We ran r2SCAN meta-GGA on MgNbPd6 (Fm-3m) and found that its formation energy is -0.49 eV/atom.

When CdGa4As4S (R3m) is calculated with HSE06 hybrid DFT, the complexity factor of the electrons in HSE06 is 0.9, the electron mass in HSE06, in the lightest direction is 0.08 mₑ, the electron mass in HSE06, in the heaviest direction is 0.09 mₑ, the least vertical distance from the electrons' band to the next, near its edge, in HSE06 is 0.28 eV, the assured complexity factor of the electrons in HSE06 is 0.9 and the assured density-of-states mass of the electrons in HSE06 is 0.08 mₑ.

When LiSi2N3 (Cmc2_1) is calculated with Boltzmann equation in r²SCAN, the share of the lattice thermal conductivity that is tunnelling between modes at 300 K by the Boltzmann equation in r2SCAN is 1.00 %, the ratio of the best direction's lattice thermal conductivity to the worst's at 300 K by the Boltzmann equation in r2SCAN is 1.39, the lattice thermal conductivity in r2SCAN at 300 K in the worst direction is 50.34 W/(m K), the mean width of the phonons, as a share of their frequency, at 300 K by the Boltzmann equation in r2SCAN is 0.40 % and the mean lattice thermal conductivity at 300 K by the Boltzmann equation in r2SCAN is 62.35 W/(m K).

We ran r2SCAN meta-GGA on Mn7F16 (C2/m) and found that its density is 3.80 g/cm³, its energy above competing phases is 17 meV/atom and its cohesive energy is 4.46 eV/atom.

We ran r2SCAN meta-GGA on Hf3MnPt12 (P4/mmm) (remark: the magnetic order is undecided) and found that its largest atomic moment is 4.23 μB, its magnetisation is 0.22 T, its size of the spin polarisation at Fermi level is 11 % and its lead of parallel spins over the best other order is 0.0 meV per magnetic atom.

We ran r2SCAN meta-GGA on Mn2FeB2 (P4/mbm) and found that its magnetic moment is 1.31 μB/atom.

We ran r2SCAN meta-GGA on Ce5Ti2O12 (C2/m) (remark: the magnetic order is undecided) and found that its magnetic moment is 0.21 μB/atom.

When the (221) surface of MgZr3N (Pm-3m) is calculated with r2SCAN meta-GGA, the work function is 3.68 eV.

When MgBeSi2As4 (I-4) is calculated with strained cells' stresses (r²SCAN), the longitudinal modulus, as AMSET was given it is 132 GPa.

When Na3CoO3 (P-1) is calculated with r2SCAN meta-GGA, the volume is 13.5 Å³/atom. In experiments on Na3CoO3 (P-1), the volume is 13.78 Å³/atom (diffraction).

We ran r²SCAN+rVV10 on the (100) surface of Cs4NbO4 (I-4) and found that its surface energy is 0.08 J/m2.

When a (103)-oriented surface of AgCuHgSiTe4 (I-4) is calculated with r2SCAN meta-GGA, the surface energy is 0.33 J/m2.